According to SCAN, scheelite-type barium tungstate has a lattice parameter a of 5.627 Å and a c-axis lattice parameter of 12.650 Å. As measured, it has a = 5.613, c = 12.72 Å (tetragonal). At the rev-vdW-DF2 level, cubic rubidium borohydride (space group F-43m, No. 216) shows a lattice parameter a of 6.891 Å. According to GGA-PBE, D024 Ni<sub>3</sub>Ti has a lattice parameter a of 5.107 Å. Measurements on it find a = 5.101, c = 8.307 Å (D0_24). At the HSE level, wurtzite gallium nitride (space group P6<sub>3</sub>mc, No. 186) shows a lattice parameter a of 3.185 Å and a c-axis lattice parameter of 5.177 Å. When it is measured, a = 3.189, c = 5.185 Å (wurtzite, 298 K). At the HSEsol level, CdI2-type tin diselenide shows a lattice parameter a of 3.791 Å and a c-axis lattice parameter of 6.365 Å. In experiments on it, a = 3.81, c = 6.14 Å (single crystal). According to vdW-DF2, phosphoric acid (space group P2<sub>1</sub>/c, No. 14) has a lattice parameter a of 5.855 Å, a cell length b of 4.903 Å, a c-axis lattice parameter of 11.751 Å and an interaxial angle β of 94.58 degrees. According to r²SCAN, Au<sub>2</sub>Nb (space group P6/mmm, No. 191) has a lattice parameter a of 4.668 Å. Experiment gives Au2Nb (P6/mmm) a = 4.63, c = 2.73 Å (diffraction). According to GGA-PBE, zirconium triiodide (space group Pmmn, No. 59) has a lattice parameter a of 6.689 Å, a cell length b of 14.145 Å and a c-axis lattice parameter of 8.205 Å. As measured, it has a = 6.679, b = 12.594, c = 7.292 Å (293 K, diffraction, on the paper's own axes). At the HSE level, Nb<sub>2</sub>Tl<sub>4</sub>S<sub>11</sub> (space group P-1, No. 2) shows a lattice parameter a of 8.201 Å, a cell length b of 9.200 Å, a c-axis lattice parameter of 13.364 Å, an angle between the b and c axes of 72.12 degrees, an interaxial angle β of 88.74 degrees and an angle between the a and b axes of 84.50 degrees. At the r²SCAN level, B2 ScIr (space group Pm-3m) shows a lattice parameter a of 3.212 Å. When ScIr (Pm-3m) is measured, a = 3.205 Å (CsCl type). According to GGA-PBEsol, molybdenum diiodide (space group Cmce, No. 64) has a lattice parameter a of 16.227 Å, a cell length b of 12.547 Å and a c-axis lattice parameter of 12.537 Å. In experiments on it, a = 15.803, b = 12.562, c = 12.562 Å (diffraction, on the paper's own axes). At the BLYP level, phase II cesium nitrate shows a lattice parameter a of 11.413 Å and a c-axis lattice parameter of 8.066 Å. As measured, it has a = 10.902, c = 7.74 Å (diffraction). According to r2SCAN+D3, Hg<sub>3</sub>Tl<sub>2</sub>Se<sub>4</sub> (space group C2/c, No. 15) has a lattice parameter a of 12.062 Å, a cell length b of 6.965 Å, a c-axis lattice parameter of 13.364 Å and an interaxial angle β of 116.10 degrees. According to HSE06+D3, indium vanadate-III has a lattice parameter a of 5.709 Å, a cell length b of 8.416 Å and a c-axis lattice parameter of 6.592 Å. Experimentally, it has a = 5.758, b = 8.53, c = 6.587 Å (powder X-ray diffraction, on the paper's own axes). At the HSEsol level, platinum diselenide (space group P-3m1, No. 164) shows a lattice parameter a of 3.694 Å and a c-axis lattice parameter of 5.378 Å. Experiment gives it a = 3.72, c = 5.06 Å (CdI2 type (C6)). At the BLYP level, rock-salt potassium fluoride shows a lattice parameter a of 5.460 Å. In the lab, it shows a = 5.36 Å (rock salt, X-ray diffraction). At the HSEsol level, skutterudite Ru<sub>4</sub>CeP<sub>12</sub> shows a lattice parameter a of 7.973 Å. In experiments on it, a = 8.038 Å (X-ray diffraction). At the GGA-PBE level, CeSi (space group Pnma) shows a lattice parameter a of 8.189 Å, a cell length b of 3.894 Å and a c-axis lattice parameter of 5.861 Å. In the lab, CeSi (Pnma) shows a = 8.301, b = 3.966, c = 5.965 Å (295 K, neutron powder diffraction, on the paper's own axes). According to GGA-PBEsol, VMgLiO<sub>4</sub> (space group Cmcm, No. 63) has a lattice parameter a of 5.616 Å, a cell length b of 8.573 Å and a c-axis lattice parameter of 6.226 Å. In the lab, VMgLiO4 (Cmcm) shows a = 5.628, b = 8.612, c = 6.238 Å (293 K, diffraction, on the paper's own axes). According to r²SCAN, zinc-blende cadmium selenide has a lattice parameter a of 6.131 Å. As measured, CdSe (F-43m) has a = 6.05 Å (sphalerite, 298 K). According to HSEsol, B1 manganese(II) oxide has a lattice parameter a of 4.385 Å. Measurements on it find a = 4.43 Å (cubic). According to rev-vdW-DF2, Ru2VSi (space group Fm-3m) has a lattice parameter a of 5.908 Å. According to SCAN, L12 Pt<sub>3</sub>Y has a lattice parameter a of 4.064 Å. As measured, it has a = 4.076 Å. At the MS2 level, YNiSb (space group F-43m) shows a lattice parameter a of 6.299 Å. When YNiSb (F-43m) is measured, a = 6.312 Å (diffraction). At the optB86b-vdW level, β-Na2S2 (space group P63/mmc) shows a lattice parameter a of 4.460 Å and a c-axis lattice parameter of 10.161 Å. Experimentally, it has a = 4.494, c = 10.228 Å (β, Li2O2 type, X-ray diffraction). According to DFT-LDA, barium hydride (space group Pnma, No. 62) has a lattice parameter a of 6.525 Å, a cell length b of 4.077 Å and a c-axis lattice parameter of 7.635 Å. Measurements on it find a = 6.792, b = 4.168, c = 7.858 Å (diffraction, on the paper's own axes). According to r²SCAN, CdCu<sub>2</sub>SiS<sub>4</sub> (space group Pmn2<sub>1</sub>, No. 31) has a lattice parameter a of 7.610 Å, a cell length b of 6.437 Å and a c-axis lattice parameter of 6.235 Å. Experiment gives CdCu2SiS4 (Pmn21) a = 7.609, b = 6.481, c = 6.249 Å (single crystal, 296 K, single-crystal XRD, on the paper's own axes). At the LAK level, HgCr2S4 (space group Fd-3m) shows a lattice parameter a of 10.447 Å. Measurements on HgCr2S4 (Fd-3m) find a = 10.206 Å (spinel). At the revPBE level, skutterudite rhodium triarsenide shows a lattice parameter a of 8.604 Å. When it is measured, a = 8.443 Å. At the MS2 level, BaMn2Sb2 (space group I4/mmm) shows a lattice parameter a of 4.391 Å and a c-axis lattice parameter of 13.986 Å. In the lab, it shows a = 4.397, c = 14.33 Å (tetragonal ThCr2Si2-type, single crystal, 300 K, single-crystal XRD). At the revPBE level, θ-Fe4Al13 (space group C2/m) shows a lattice parameter a of 15.510 Å, a cell length b of 8.073 Å, a c-axis lattice parameter of 12.493 Å and an interaxial angle β of 107.69 degrees. In experiments on Fe4Al13 (C2/m), a = 15.495, b = 8.084, c = 12.491 Å (monoclinic, powder XRD, on the paper's own axes). At the BEEF-vdW level, olivine-type lithium nickel phosphate shows a lattice parameter a of 10.169 Å, a cell length b of 5.943 Å and a c-axis lattice parameter of 4.728 Å. Experimentally, it has a = 10.032, b = 5.854, c = 4.677 Å (diffraction, on the paper's own axes).